When Co2LaN2Sr [P-4m2, tetragonal] is calculated with HSE06, the calculated band-gap energy is 0.00 eV.
We ran HSE03 on Sn2Ge5C [R3m] and found that its calculated band-gap energy is 0.00 eV.
We ran PBEsol on HfO7Si2Sn [C2, monoclinic] and found that its formation enthalpy is -2.72 eV atom⁻¹.
We ran r2SCAN+D3(BJ)-ATM on AlMg2Pt [P6_3/mmc, hexagonal] and found that its cell volume per atom is 17.5 Å3/atom.
When Bi2O2S [P-3m1] (-1% biaxial strain in the (0001) plane) is calculated with DD-r2SCANH, the calculated band-gap energy is 2.42 eV.
We ran HSE06 on AlPt6Ti [P4/mmm, tetragonal] (at the lattice parameters of MgTiPt6) and found that its calculated band-gap energy is 0.00 eV.
We ran r2SCAN+D4 on CsLiSO4 [F-43m] and found that its CBM effective mass is 0.60 m_0.
When CdN2Na4 [R-3m, rhombohedral] is calculated with PET-OMAD-S (machine-learned potential), the bulk modulus B0 is 38 GPa.
We ran PBEsol on Au3AsTe4 [I-42m] (+0.75% biaxial strain in the (001) plane) (remark: without LO-TO splitting) and found that its highest phonon wavenumber at q = 0 (without LO–TO splitting) is 170 1/cm.
We ran vdW-DF3-opt2 on Ba2NaO3 [Immm, orthorhombic] and found that its density of states within about 0.4 eV of the Fermi energy is 1.395 states/eV per atom.
When Cd4SSeTe2 [Amm2] is calculated with PBEsol, the formation enthalpy is -0.46 eV atom⁻¹.
We ran r²SCAN on AsPPbZn [R3m, rhombohedral] (at the lattice parameters of ZnSnPAs) and found that its density of states within about 0.2 eV of the Fermi energy is 0.052 states/eV per atom.
When Cs2F6KMo [Fm-3m, cubic] is calculated with PBEsol, the maximum atom-resolved spin moment is 1.891 Bohr magnetons.
When AlSiS [R-3m] is calculated with DD-PBE0, the calculated minimum vertical band gap is 2.251 eV.
We ran r²SCAN on AlCdLaY [F-43m, cubic] and found that its D_calc is 5.630 g/cm3, its avg. NN distance rNN is 3.276 Å, its lattice parameter along the a axis is 7.567 Å and its avg. NN distance at the Cd site (8 neighbors) is 3.276 Å.
When Ba4CoCuO6 [C2/m, monoclinic] is calculated with PET-OMat-S (machine-learned potential) (remark: doubtful: the cell and its end members may not have kept one structure), the mixing enthalpy with respect to Immm Ba2CuO3 and Immm Ba2CoO3 is -20.17 meV/atom.
Experiment gives CuInS2 (P-4m2) a = 3.932, c = 5.498 Å (single crystal, single-crystal X-ray diffraction). Experiment gives CuInS2 (chalcopyrite, I-42d) a density of 4.71 g/cm³. We ran r²SCAN on CuAu-type CuInS2 and found that its lattice parameter along the a axis is 3.932 Å, its unit-cell parameter c is 5.489 Å, its D_calc is 4.745 g/cm3 and its avg. NN distance rNN is 2.357 Å.
When BeMn2O3 [Imm2, orthorhombic] is calculated with HSE06 (remark: not the ground state), the cell volume per atom is 10.9 Å3/atom.
We ran PBEsol on Hf3TiC2N2 [Pmm2] (on the lattice of Hf3ZrC2N2) and found that its electron-phonon coupling parameter is 0.394 and its electron mean free path (EMFP) at 300 K is 7.974 nm.
We ran PBEsol on GaRuSr2 [R3m, rhombohedral] (at a pressure of 3 GPa) and found that its density of states within about 0.2 eV of the Fermi energy is 0.852 states/eV per atom and its mean Fermi velocity ⟨vF⟩ is 3.120 10⁵ m/s.
When LaAgCdAs2 [P3m1] is calculated with optB88-vdW, the hole effective mass mh* harmonically averaged over directions is 0.096 m_0.
When B2 TiRu [Pm-3m] (+6.75% shear strain between [001] and [110]) is calculated with vdW-DF2, the wavenumber of the lowest-lying optical phonon at the Brillouin zone centre (negative if imaginary) is 182.9 1/cm.
Measurements on Lu2O7Si2 (C2/m) at ambient pressure find an optical gap of 7.15 eV (10 K, exciton peak in synchrotron VUV luminescence excitation). When Lu2O7Si2 [C2/m, monoclinic] (at a pressure of 4 GPa) is calculated with r2SCAN-L, the calculated minimum vertical band gap is 4.978 eV.
When Ni3Pb [P6_3/mmc, hexagonal] is calculated with HSE06, the cell volume per atom is 13.2 Å3/atom.
When Ba2F5 [Ibam, orthorhombic] is calculated with PET-MAD-S 1.6 (machine-learned potential) (remark: without LO-TO splitting), the highest phonon wavenumber at q = 0 (without LO–TO splitting) is 293 1/cm.
We ran r2SCAN+SOC on Sn2Se [P63/mmc] (remark: doubtful: it includes the strain energy of another functional's geometry) and found that its formation enthalpy is -0.02 eV atom⁻¹.
We ran AM05 on Mn2Al3In [Fmmm] and found that its calculated band-gap energy is 0.00 eV.
When Mo3Nb [Fm-3m, cubic] is calculated with PBEsol+SOC, the formation enthalpy is -0.08 eV atom⁻¹.
When AlMgSr [P4/nmm, tetragonal] is calculated with rev-vdW-DF2, the cell volume per atom is 29.0 Å3/atom.
We ran r²SCAN on Al2AuNi [R3m, rhombohedral] and found that its density of states within about 0.2 eV of the Fermi energy is 0.458 states/eV per atom and its mean Fermi velocity ⟨vF⟩ is 5.483 10⁵ m/s.
We ran r²SCAN on MgYAu2Hg2 [P-3m1] and found that its D_calc is 11.78 g/cm3, its avg. NN distance rNN is 2.881 Å, its lattice parameter along the a axis is 4.743 Å, its unit-cell parameter c is 6.570 Å and its avg. NN distance at the Hg site (10 neighbors) is 3.054 Å.
We ran HSE06 on Ca4Fe [Pm-3m, cubic] (at the lattice parameters of Ca4Pt) and found that its net spin moment is 0.50 μB/atom.